Computed values

| crystal | symmetry | case | method | remark | result | expt. |
|---|---|---|---|---|---|---|
| Ba2Ir3O9 | I23 | - | r²SCAN | - | volume per atom 15.1 Å³ per atom | - |
| HfTiB4 | P6/mmm | (10-12) surface | r²SCAN | on (10−12), O next to Hf, H to B and Hf | r2SCAN activation energy for dissociation of adsorbed H2O 0.28 eV; E_FS(H2O dissociation, adjacent fragments, r²SCAN) -1.90 eV; r2SCAN transition-state energy for H2O dissociation -0.599 eV | - |
| Ag2ZnSiTe4 | I-4 | - | HSE06 | - | calculated band gap 1.56 eV | - |
| CeTa2Ru3 | P4/mmm | - | r²SCAN | - | volume per atom 17.3 Å³ per atom | - |
| Ta3Rh(3 2 1) | Pm-3n | - | PBEsol | - | work function φ 4.09 eV | - |
| OsTe2 | Pa-3 | - | r²SCAN | - | volume per atom 22.3 Å³ per atom | volume 21.81 Å³/atom (diffraction) |
| W15InB16 | C2 | - | r²SCAN | - | volume per atom 10.5 Å³ per atom | - |
| Ho2TeS2 | Immm | neutral vacant S site, sulfur-rich environment | r²SCAN | - | formation enthalpy 5.01 eV | - |
| SrCaYRuO6 | P21 | face: (0 0 1) | r²SCAN | - | free energy change from *OH to *O 1.22 eV; free energy of adsorption ΔG_ads of OH 1.03 eV | - |
| Ca2LaRuO6 | Pc | - | r²SCAN | - | shear modulus G 63 GPa; E-modulus 164 GPa | - |
| Zr2TiC3 | P-3m1 | - | r²SCAN | - | crystal elongation from the Wulff construction 1; Wulff shape flatness 1; area fraction of the dominant facet family in the Wulff shape 100 %; Wulff-averaged surface energy 1.67 J m⁻²; nanoparticle formation energy (size 5 nm) -0.751 eV atom⁻¹; equilibrium crystal shape (ECS) sphericity Ψ 0.81 | - |
| TaNiGe | Pnma | - | r²SCAN | - | density 12.37 g/cm^3; decomposition energy (negative if stable) -77 meV atom⁻¹; E_coh 5.95 eV atom⁻¹; DOS at the Fermi level 0.45 per eV per atom | - |
| BaCu2S2 | I4/mmm | - | r²SCAN | - | E_f -1.11 eV atom⁻¹ | - |
| Cu16Zn8Sn7WS32 | Cm | - | r²SCANh | - | calculated band gap 0.95 eV | - |
| Y2Cu3Si | Pmm2 | (102) surface | r²SCAN | on the Cu side of (102), with the saddle 0.05 eV below the gas | activation barrier E_a for dissociative adsorption of H2(g) calculated with the r2SCAN functional 0 eV | - |
| BaSr2O3 | P-3m1 | F in an interstitial position | r²SCAN, against HSE06's band edges | - | donor transition level below the conduction band minimum 2.35 eV; acceptor level above the VBM 1.81 eV; distance of the deepest charge transition level from the closer band edge 1.81 eV | - |
| Ba9Ca17PdO27 | P3m1 | - | r²SCAN0 | - | E_f -2.86 eV atom⁻¹ | - |
| BePd3P16F48 | F-43m | - | r²SCAN | the magnetic order is undecided | magnetization M 0.03 μB/atom | - |
| CaPdCd | Pnma | - | r²SCAN | - | shear modulus G 22 GPa; E-modulus 59 GPa | - |
| double perovskite Ca2ScTaO6 | - | - | r²SCAN | - | volume per atom 12.2 Å³ per atom | - |
| RbNa2Bi(0 1 1) | Pmmn | - | r²SCAN+rVV10 | - | ionisation energy 2.47 eV | - |
| CdVO3Cl | Pnma | - | r²SCAN+rVV10 | - | conduction-band density of states effective mass 15.27 mₑ; DOS effective mass m_d* for holes 11.75 mₑ; closest approach in energy of the next band to the lowest conduction band in the vicinity of the CBM 0.00 eV; effective electron mass m_n* in the direction of lowest mass 3.94 mₑ; energy separation between the CBM and the opposite-spin conduction band edge 0.00 eV; vertical energy gap from the conduction band edge to the next band up 0.00 eV | - |
| NaBiO2 | C2/c | - | r²SCAN | no self-trapped carrier was found | self-trapping energy E_ST for electrons 0.00 eV; energy gain from electron self-localization on a metal or metalloid atom 0.00 eV | - |
| Ga3AlN4 | Pm | - | r²SCAN+rVV10 | - | conduction-band density of states effective mass 0.22 mₑ; DOS effective mass m_d* for holes 1.87 mₑ; closest approach in energy of the next band to the lowest conduction band in the vicinity of the CBM 2.33 eV; effective electron mass m_n* in the direction of lowest mass 0.22 mₑ; electron effective mass in the heaviest direction 0.24 mₑ; energy separation between the CBM and the opposite-spin conduction band edge 0.00 eV | - |